First-principles data

We ran PBEsol on BaAgNiAl5 (space group C2/m) and found that its calculated energy band gap is 0.00 eV.

We ran GW (G₀W₀@r2SCAN) on C6H2B2Cl2O4 (space group No. 2) (2 GPa) and found that its calculated energy band gap is 5.50 eV.

When IrCu3Al6 intermetallic (space group No. 156) is calculated with r2SCAN-L, the calculated energy band gap is 0.00 eV.

When Rb3 Se1 Ta1 Te3 (space group No. 8) (Cm ordering, 53% unlike pairs) is calculated with HSE06 (remark: doubtful: a label or description may not fit the structure that was computed), the calculated energy band gap is 2.20 eV.

When ScRu2Co intermetallic (space group No. 123) is calculated with HSE06, the calculated energy band gap is 0.00 eV.

When AgAlS2 (silver aluminum sulfide) (space group No. 33) (uniaxially strained by +1.5% along [001]) is calculated with HSE06, the calculated energy band gap is 3.25 eV. As measured, unstrained AgAlS2 (I-42d) has a band gap of 3.19 eV (single crystal, 300 K, thermoreflectance).

We ran HSE06 on Cd1 Mn3 Se2 Te2 (space group No. 160) (0.5 GPa) (remark: not the ground state; doubtful) and found that its calculated energy band gap is 0.92 eV.

When NbNi2Pt3Al2 intermetallic (space group No. 156) is calculated with HSE06, the calculated energy band gap is 0.00 eV.

When Sb3 Sc1 Se4 Te2 (space group No. 8) (uniaxially strained by -2% along [010]) is calculated with mTASK, the calculated energy band gap is 1.20 eV.

We ran PBEsol0 on barium scandium oxide (Ba3Sc4O9) (space group No. 148) (-3% (0001) biaxial strain) and found that its calculated energy band gap is 5.66 eV.

We ran rSCAN on a 2D form of Bi1 Sb3 Se1 Te5 and found that its calculated energy band gap is 0.92 eV.

We ran PBEsol on Cd1 Li2 Se4 Si1 (space group No. 121) and found that its calculated energy band gap is 1.78 eV.

When C30H18 (space group P21/c) (at 4 GPa) is calculated with PBE0-1/3, the calculated energy band gap is 4.07 eV.

When Mg7 Pb1 S6 Se2 (space group No. 156) is calculated with optB88-vdW, the calculated energy band gap is 1.58 eV.

When cesium palladium mercury chloride (Cs2PdHg2Cl8) (space group No. 12) (using the Tl2PdHg2Cl8 cell parameters) is calculated with rMS-RPBEl, the calculated energy band gap is 2.00 eV.

When C6H3Cl3 (space group No. 15) is calculated with HSE06+D3, the calculated energy band gap is 4.86 eV.

We ran GW (G₀W₀@r2SCAN) on lanthanum iron oxide (La3FeO6) (space group No. 36) and found that its calculated energy band gap is 4.48 eV.

When CsH (cesium hydride) (space group No. 225) (using the RbH cell parameters) is calculated with GW (G₀W₀@PBE), the calculated energy band gap is 3.83 eV.

We ran HSE06 on NbCo6Cu5 intermetallic (space group No. 65) (remark: doubtful: it relaxed to a cell whose proportions differ from the given one's by over 8%) and found that its calculated energy band gap is 0.00 eV.

We ran DD-RSH-CAM on NaAuC2 (space group P4/mmm) (+2% biaxial strain in the (001) plane) and found that its calculated energy band gap is 3.11 eV.

When Mg6 Se1 Te5 (space group No. 12) (uniaxially strained by -1.2% along [010]) is calculated with TPSSh, the calculated energy band gap is 1.20 eV.

When IrCu2Al4 (space group Cmmm) (at 1.5 GPa) is calculated with AM05, the calculated energy band gap is 0.00 eV.

When gallium aluminum selenide (GaAlSe3) (space group No. 36) (+2% [001] uniaxial strain, lateral dimensions fixed) is calculated with HSE06+D3(BJ), the calculated energy band gap is 1.66 eV.

We ran PBEsol on C4 Hf2 Mo1 Si1 (space group No. 156) (P3m1 ordering, 20% unlike pairs) and found that its calculated energy band gap is 0.00 eV.

We ran r2SCAN0 on cesium scandium cadmium chloride (CsScCdCl6) (space group No. 149) and found that its calculated energy band gap is 6.31 eV.

When iron iridium manganese silicide (Fe4IrMnSi2) (space group No. 115) is calculated with HSE06, the calculated energy band gap is 0.00 eV.

When spinel zirconium(IV) nitride is calculated with LAK, the calculated energy band gap is 1.18 eV. Experiment gives Zr3N4 (cubic (c-Zr3N4), I-43d) a band gap of 1.6 eV.

We ran HSE06 on cesium gold arsenide (Cs5AuAs2) (space group No. 166) and found that its calculated energy band gap is 1.33 eV.

We ran HSE12s on niobium boride (Nb3B4) (space group No. 71) (-1% (100) biaxial strain) and found that its calculated energy band gap is 0.00 eV. In the lab, unstrained Nb3B4 (Immm) shows a band gap of 0 eV (metallic, no gap).

When In3HfRh8 intermetallic (space group No. 156) (using the Cd3HfRh8 cell parameters) is calculated with HSE06, the calculated energy band gap is 0.00 eV.

When TiAs2O6F2 (space group P-3m1) (on the lattice of TiP2O6F2) is calculated with GW (G₀W₀@r2SCAN), the calculated energy band gap is 5.20 eV.

When Ge1 O8 Zr3 (space group No. 121) (uniaxially strained by -0.8% along [001]) is calculated with HSE06, the calculated energy band gap is 5.74 eV.